- NaLuHf2O6 [Pmm2]: PBEsol lattice constant a 3.966 Å, lattice constant b 8.090 Å, lattice constant c 4.162 Å, density 8.094 g/cm³, mean distance to the nearest neighbour 2.069 Å
- Tb2BiO2 [I4/mmm]: PBE lattice constant a 3.924 Å, lattice constant c 13.65 Å, density 8.831 g/cm³, mean distance to the nearest neighbour 2.526 Å, shortest distance from O to its first shell of neighbours 2.257 Å, longest distance from O to its first shell of neighbours 2.257 Å; vs experiment: a = 3.896, c = 13.317 Å (ThCr2Si2 type)
- VNbO4 [I-4m2], (001) biaxial strain, ε = -0.5%: PBEsol lattice constant a 3.838 Å, lattice constant c 9.734 Å, density 4.815 g/cm³, mean distance to the nearest neighbour 1.963 Å, shortest distance from V to its first shell of neighbours 1.965 Å, longest distance from V to its first shell of neighbours 2.027 Å
- Nb2AsP [Cc]: r2SCAN lattice constant a 9.611 Å, lattice constant b 9.611 Å, lattice constant c 6.274 Å, density 7.237 g/cm³, mean distance to the nearest neighbour 2.558 Å, β of the conventional cell 112.5 °
- SrZrCo4Ge4 [C2/m]: PBEsol lattice constant a 10.81 Å, lattice constant b 3.901 Å, lattice constant c 7.790 Å, density 7.623 g/cm³, mean distance to the nearest neighbour 2.425 Å, β of the conventional cell 110.8 °
- Mn2STe [Pm], -0.75% uniaxial strain along [100]: PBEsol (remark: doubtful) lattice constant a 6.478 Å
- K2NaAsCl6 [Fm-3m]: r2SCAN lattice constant a 10.29 Å, density 2.368 g/cm³, mean distance to the nearest neighbour 2.730 Å, shortest distance from As to its first shell of neighbours 2.479 Å, longest distance from As to its first shell of neighbours 2.479 Å
- Ni3Te2 [P2_1/m]: PBEsol lattice constant a 6.002 Å, lattice constant b 3.740 Å, lattice constant c 7.416 Å, density 8.608 g/cm³, mean distance to the nearest neighbour 2.503 Å, β of the conventional cell 91.82 °; vs experiment: a = 7.538, b = 3.793, c = 6.088 Å (database entry of the structure in J. Alloys Compd. 376, on the paper's own axes)
- Ba2Cu2PSb [P-6m2], (0001) biaxial strain, ε = -1%: PBEsol lattice constant a 4.305 Å, lattice constant c 9.453 Å, density 6.070 g/cm³, mean distance to the nearest neighbour 2.766 Å, shortest distance from Ba to its first shell of neighbours 3.327 Å, longest distance from Ba to its first shell of neighbours 3.535 Å
- Hf2SSe2Te [P3m1], (0001) biaxial strain, ε = +1.2%: PBE+D3(BJ) lattice constant a 3.755 Å, lattice constant c 12.27 Å, density 7.477 g/cm³, mean distance to the nearest neighbour 2.666 Å, shortest distance from Te to its first shell of neighbours 2.878 Å, longest distance from Te to its first shell of neighbours 2.878 Å
- Eu2SnBi3 [P6_3/mmc]: PBE+U lattice constant a 6.793 Å, lattice constant c 10.35 Å
- rock-salt lithium fluoride, under 7.5 GPa pressure: r2SCAN lattice constant a 3.876 Å, density 2.958 g/cm³, mean distance to the nearest neighbour 1.938 Å, shortest distance from F to its first shell of neighbours 1.938 Å, longest distance from F to its first shell of neighbours 1.938 Å, change in volume -7.538 %; vs experiment: LiF (Fm-3m) at ambient pressure: a = 4.027 Å, density = 2.64 g/cm³ (single crystal, 295.4 K)